Calculated properties

- monoclinic IrFe5 [C2/m]: r2SCAN+rVV10 N(E) within ~0.2 eV of EF 0.510 states/eV per atom, spin polarization near the Fermi level -19.87 %, max. atomic spin moment ms 2.950 μB
- Fr2MnCl6 [Fm-3m]: DFT (PBEsol) enthalpy of formation -1.50 eV/atom
- trigonal Rb2CsAt3 [P-3m1], biaxially strained by +1% in the (0001) plane: r2SCAN meta-GGA lattice parameter a 5.495 Å, unit cell dimension c 13.20 Å, density 4.490 g/cm3, mean distance to the closest neighbouring atom 3.838 Å, shortest bond length from Cs to its first coordination sphere 3.959 Å, largest Cs–ligand distance in the first coordination shell 3.959 Å
- tetragonal AlCd2NaS4 [I-42m], at the lattice parameters of AgCd2AlS4: AK13 calculated minimum vertical band gap 3.934 eV
- MgPd2As [Fm-3m]: PET-OMAD-S (machine-learned potential) (remark: without LO-TO splitting) highest optical phonon frequency at Γ 257 1/cm
- tetragonal W4TiTa3 [P4/mmm]: DFT (PBEsol) lowest Γ-point phonon frequency excluding acoustic modes (imaginary reported as negative) 49.83 1/cm, phonon contribution to the basal-plane electrical resistivity at 300 K 10.37 uOhm cm, c-axis ρe-ph at 300 K 13.92 uOhm cm, λe-ph 0.606, electron mean free path λ (300 K) 6.229 nm
- tetragonal Cu2Rh4Sc2B [I4/mmm]: HSE06 hybrid DFT lowest Γ-point phonon frequency excluding acoustic modes (imaginary reported as negative) 112.5 1/cm
- wurtzite-derived Mg2PN3: vdW-DF3-opt1 calculated minimum vertical band gap 4.461 eV
- cubic HgCs2Te [Fm-3m]: HSE06 hybrid DFT V/N 46.7 Å³/atom
- B6C [R-3m]: BEEF-vdW V/N 7.8 Å³/atom; vs experimental value: B6C (Cmcm): volume = 8.21 Å³/atom (diffraction)
- tetragonal ZnCoZrSc [P4mm]: HISS N(E) within ~0.4 eV of EF 0.460 states/eV per atom, spin polarization near the Fermi level 9.71 %, max. atomic spin moment ms 1.803 μB
- trigonal AlGaNAs [P3m1]: r2SCAN+rVV10 (remark: doubtful: it includes the strain energy of another functional's geometry) enthalpy of formation -0.51 eV/atom
- V8Pd [I4/mmm], at 1.5 GPa: HISS V/N 12.9 Å³/atom
- trigonal K3HCl2 [P-3m1], at the lattice parameters of Rb3HCl2: r2SCAN meta-GGA mean distance to the closest neighbouring atom 3.204 Å, mean distance d_avg of the 6 nearest atoms from the K site 3.221 Å
- trigonal IrAgRb2Cl6 [P-3m1]: DFT (PBEsol) CBM effective mass 1.19 m_0
- orthorhombic W5Ta [Cmmm], under 6 GPa pressure: r2SCAN meta-GGA V/N 15.9 Å³/atom